Calculations on a Nb-for-Ti substitution (NbTi) in OsTiP in P-62m (with 16.7% niobium) with LAK yield an electronic density of states near the Fermi level (within about 0.4 eV) of 0.496 states/eV per atom.
With DFT-LDA, we obtain for a neutral vacancy on the Nb sublattice (VNb) in cubic Laves phase Cr₂Nb (24-atom simulation cell) (remark: doubtful: the average over energy may be far from the value at the Fermi level itself, and can even change the other way) an electronic density of states near the Fermi level (within about 0.4 eV) of 0.934 states/eV per atom.
Calculations on Ge₂Si₂C in R3m with DFT (PBEsol) yield an electronic density of states near the Fermi level (within about 0.4 eV) of 0.159 states/eV per atom.
Calculations on CdAl4 in R-3m with optB88-vdW (remark: doubtful) yield an electronic density of states near the Fermi level (within about 0.4 eV) of 0.366 states/eV per atom.
With DFT-LDA, we obtain for MoN in P31c an electronic density of states near the Fermi level (within about 0.4 eV) of 0.396 states/eV per atom.
Calculations on a neutral Th-on-Rh antisite (ThRh) (next to 3 Ga and 6 Th) in GaRhTh in P31m (27-atom simulation cell) with r2SCAN meta-GGA yield an electronic density of states near the Fermi level (within about 0.4 eV) of 0.643 states/eV per atom.
With DFT (PBEsol), we obtain for a neutral Pt-on-Sn antisite (PtSn) (site 2 of 2) in Sn₈AuPt in C2 (30-atom simulation cell) an electronic density of states near the Fermi level (within about 0.4 eV) of 0.422 states/eV per atom.
With DFT (PBEsol), we obtain for Nb₂CAl MAX phase an electronic density of states near the Fermi level (within about 0.4 eV) of 0.356 states/eV per atom.
Calculations on ordered Ta₀.₅Nb₀.₅Al₃ in C2/m with DFT-LDA yield an electronic density of states near the Fermi level (within about 0.4 eV) of 0.166 states/eV per atom.
Calculations on a neutral vacancy on the Ga sublattice (VGa) (3-fold site) in Ga₈AuSb in C2 (30-atom simulation cell) with DFT (PBE) yield an electronic density of states near the Fermi level (within about 0.4 eV) of 0.406 states/eV per atom.
Calculations on a P-for-S substitution (P(S)) (next to 3 W) in VWS₄ in P-6m2 (with 25% phosphorus) with WC yield an electronic density of states near the Fermi level (within about 0.4 eV) of 0.672 states/eV per atom, a DOS spin polarization near E_F of -7.16 %, a total magnetization of the cell of 0.639 μ_B and a largest atomic spin magnetic moment of 0.517 μ_B.
Calculations on SnGe₁₀Si in Pm with DFT (PBEsol) yield an electronic density of states near the Fermi level (within about 0.4 eV) of 0.042 states/eV per atom.
Calculations on Mn substituting for W in delta-WN in P-6m2 (1 in 18) with r2SCAN meta-GGA yield an electronic density of states near the Fermi level (within about 0.4 eV) of 0.451 states/eV per atom, a DOS spin polarization near E_F of -4.49 %, a total magnetization of the cell of 3.799 μ_B and a largest atomic spin magnetic moment of 3.646 μ_B.
With DFT (PBE), we obtain for orthorhombic PtSi(010) surface (9.0-Å-thick slab) an electronic density of states near the Fermi level (within about 0.4 eV) of 0.363 states/eV per atom.
In experiments on MnNiSb (F-43m), the ordered moment is 3.85 μB (for Mn, XMCD sum rules). With AM05, we obtain for half-Heusler MnNiSb an electronic density of states near the Fermi level (within about 0.4 eV) of 0.298 states/eV per atom and a largest atomic spin magnetic moment of 3.604 μ_B.
Calculations on Ga substituting for Ge in WGeSi in I4mm (1 in 9) with DFT (PBE) yield an electronic density of states near the Fermi level (within about 0.4 eV) of 0.209 states/eV per atom.
Calculations on neutral interstitial H (Hᵢ) in Cu₂Ir in P-3m1 (-1.5% equibiaxial strain in (0001) ∥ cubic {111}, supercell size: 27 atoms) with DFT (PBE) yield an electronic density of states near the Fermi level (within about 0.4 eV) of 0.633 states/eV per atom.
Calculations on RuB2-type OsB₂ with DFT (PBEsol) yield an electronic density of states near the Fermi level (within about 0.4 eV) of 0.220 states/eV per atom.
With r2SCAN meta-GGA, we obtain for GaAl₅In₂As₅N₃ in Pm an electronic density of states near the Fermi level (within about 0.4 eV) of 0.052 states/eV per atom and an alloy formation enthalpy from the Pm parent compounds In₂Ga₆As₅N₃ and In₂Al₆As₅N₃ of -1.018 meV per atom.
Calculations on VMo₃S₈ in Pmm2 with r²SCAN+D3(BJ) yield an electronic density of states near the Fermi level (within about 0.4 eV) of 0.226 states/eV per atom.
With DFT (PBEsol), we obtain for W substituting for Re (12-fold site) in Re3N in Amm2 (under +3% of biaxial strain in the (11-20) plane, 1 in 24) an electronic density of states near the Fermi level (within about 0.4 eV) of 0.480 states/eV per atom.
Calculations on a Bi-for-Si substitution (BiSi) (site 3 of 5) in PbSi₅Ge₆ in P3m1 (with 20% bismuth) with SCAN yield an electronic density of states near the Fermi level (within about 0.4 eV) of 0.181 states/eV per atom.
With DFT (PBE), we obtain for a neutral Li-on-Si antisite (LiSi) (next to 3 Li and 4 Si) in ZnLi₂Si₃ in Cm (24-atom simulation cell) an electronic density of states near the Fermi level (within about 0.4 eV) of 0.229 states/eV per atom.
Calculations on O substituting for N in VN in P63/mmc (25% O) with r2SCAN meta-GGA yield an electronic density of states near the Fermi level (within about 0.4 eV) of 0.478 states/eV per atom.
Calculations on ReMoNb₂S₈ in Pmm2 with DFT-LDA yield an electronic density of states near the Fermi level (within about 0.4 eV) of 0.507 states/eV per atom.
Calculations on an As-for-Te substitution (AsTe) (next to 1 Mo and 2 Re) in ReMoS₂Te₂ in Imm2 (substitution level 1/8) with r2SCAN meta-GGA yield an electronic density of states near the Fermi level (within about 0.4 eV) of 0.349 states/eV per atom.
With DFT (PBEsol), we obtain for a neutral vacancy on the Te sublattice (VTe) in ordered In₀.₅Ga₀.₅Te in R-3m (28-atom simulation cell) an electronic density of states near the Fermi level (within about 0.4 eV) of 0.412 states/eV per atom.
With DFT (PBEsol), we obtain for Ti2CGe MAX phase in P63/mmc (remark: doubtful: the average over energy may be far from the value at the Fermi level itself, and can even change the other way) an electronic density of states near the Fermi level (within about 0.4 eV) of 0.416 states/eV per atom.
With DFT (PBE), we obtain for neutral interstitial C (Cᵢ) in fcc Ru (27-atom simulation cell) an electronic density of states near the Fermi level (within about 0.4 eV) of 0.929 states/eV per atom.
With DFT (PBE), we obtain for CuO in P4₂/mmc an electronic density of states near the Fermi level (within about 0.4 eV) of 0.559 states/eV per atom.
With PBE+D3(BJ), we obtain for a Sb-for-Se substitution (SbSe) (next to 1 Mo and 2 Re) in MoReS₂Se₂ in C2/m (with 25% antimony) an electronic density of states near the Fermi level (within about 0.4 eV) of 0.264 states/eV per atom.
Calculations on a neutral vacancy on the Sn sublattice (VSn) in ordered Sn₀.₅Ge₀.₅ in F-43m (32-atom simulation cell) with DFT (PBE) yield an electronic density of states near the Fermi level (within about 0.4 eV) of 0.307 states/eV per atom.